1. zinc-blende CdS [F-43m], +2% biaxial strain in the (111) plane: PBEsol (remark: without LO-TO splitting) highest zone-center phonon frequency 226 cm⁻¹ [experiment: CdS (F-43m): highest zone-centre phonon = 246 cm⁻¹ (film, 4.1 nm, 100 K, in situ resonant Raman)]
2. C<sub>2</sub>Fe<sub>2</sub>La [I4/mmm], ε<sub>biax</sub> = +1.5% in the (001) plane: LDA density of states within about 0.2 eV of the Fermi level 0.655 states/eV per atom
3. AlTa [P2<sub>1</sub>3]: PBEsol volume 16.9 Å³ per atom
4. In<sub>3</sub>S<sub>2</sub> [R-3m], with the lattice vectors of Sc<sub>3</sub>S<sub>2</sub>: rev-vdW-DF2 density of states within about 0.2 eV of the Fermi level 0.321 states/eV per atom
5. Lu2Si2O7 [C2/m]: WC volume 12.5 Å³ per atom [experiment: volume = 12.51 Å³/atom (293 K, diffraction)]
6. BaITe [Immm]: PBEsol+D3(BJ) volume 39.5 Å³ per atom
7. GaInSSe<sub>2</sub> [Cc], ε<sub>biax</sub> = -1.5% in the (010) plane: HISS theoretical smallest direct gap 2.533 eV
8. AgGaHg<sub>2</sub>Se<sub>4</sub> [I-42m]: PBEsol volume 26.5 Å³ per atom
9. rhombohedral GaLaO<sub>3</sub> [R-3c], under uniaxial strain of +1.2% in the [1-100] direction: HSE06 theoretical smallest direct gap 5.501 eV [experiment: unstrained GaLaO3 (orthorhombic perovskite, Pnma): band gap = 4.4 eV]
10. AgLiO<sub>6</sub>Ta<sub>2</sub> [R3]: LDA volume 11.1 Å³ per atom
11. CoMnNiPt [Pmmm], +1.5% (001) biaxial strain, out-of-plane dimension fixed: HSE06 net magnetic moment 1.89 μB per atom
12. MgRh<sub>2</sub> [Fd-3m]: PBEsol (remark: without LO-TO splitting) highest zone-center phonon frequency 340 cm⁻¹
13. AgAuN<sub>4</sub>Te<sub>2</sub> [P-1], under uniaxial strain of -0.75% in the [010] direction: rVV10 lowest optical phonon at the zone centre (negative if imaginary) 38.92 cm⁻¹
14. ordered CdS<sub>0.25</sub>Te<sub>0.75</sub> [I-42m]: PBEsol+D3 formation energy -0.36 eV per atom
15. ordered Sr<sub>0.5</sub>Ca<sub>0.5</sub>AuGa [P-3m1]: PBEsol density of states within about 0.2 eV of the Fermi level 0.571 states/eV per atom, Drude plasma energy (mean over directions) 4.814 eV, Drude plasma energy (in the basal plane) 5.223 eV, Drude plasma energy (along c) 3.868 eV, resistivity times mean free path, ρλ (mean over directions) 13.75 10⁻¹⁶ Ω m², resistivity times mean free path, ρλ (in the basal plane) 12.26 10⁻¹⁶ Ω m²
16. Al<sub>5</sub>CuY<sub>3</sub> [P-62m]: HSE06 density of states within about 0.2 eV of the Fermi level 0.348 states/eV per atom
17. TiNiGe [Pnma], -2% uniaxial strain along [010]: PBEsol lowest optical phonon at the zone centre (negative if imaginary) 114.9 cm⁻¹
18. wurtzite MgTe [P6<sub>3</sub>mc]: r2SCAN density 3.739 g/cm³, mean distance to the nearest neighbour 2.797 Å, lattice constant a 4.573 Å, lattice constant c 7.451 Å, shortest distance from Mg to another atom 2.797 Å [experiment: density = 3.85 g/cm³ (wurtzite), a = 4.54, c = 7.395 Å]
19. BeLiO<sub>4</sub>V [I-4], +2.25% (100) biaxial strain, out-of-plane dimension fixed: r2SCAN energy relative to the unstrained cell 5.210 meV/atom, mean in-plane stress, positive in tension 3.243 GPa
20. Cs2SeI4 [I4/mmm], -1.5% biaxial strain in the (001) plane: HSE06 theoretical smallest direct gap 2.379 eV
21. Al<sub>5</sub>Ir [Pmmm], +2.4% (010) biaxial strain, out-of-plane dimension fixed: HISS density of states within about 0.2 eV of the Fermi level 0.302 states/eV per atom, energy relative to the unstrained cell 15.08 meV/atom, mean in-plane stress, positive in tension 6.482 GPa
22. AuCo<sub>2</sub>Si<sub>2</sub> [P4/mbm]: PBEsol density of states within about 0.2 eV of the Fermi level 0.332 states/eV per atom, shear modulus (Hill average) 71.84 GPa, Young's modulus (Hill average) 194.2 GPa, elastic constant C11 335.0 GPa, elastic constant C12 178.7 GPa, elastic constant C13 131.9 GPa
23. Al<sub>2</sub>N<sub>3</sub>Sc [Imm2]: r2SCAN hole mass (harmonic mean over directions) 2.138 m_e
24. HfNbP [P-62m]: PET-MAD-S 1.6 (machine-learned potential) shear modulus (Hill average) 92.26 GPa, Young's modulus (Hill average) 233.9 GPa, elastic constant C11 291.1 GPa, elastic constant C12 126.5 GPa, elastic constant C13 103.1 GPa, elastic constant C33 266.6 GPa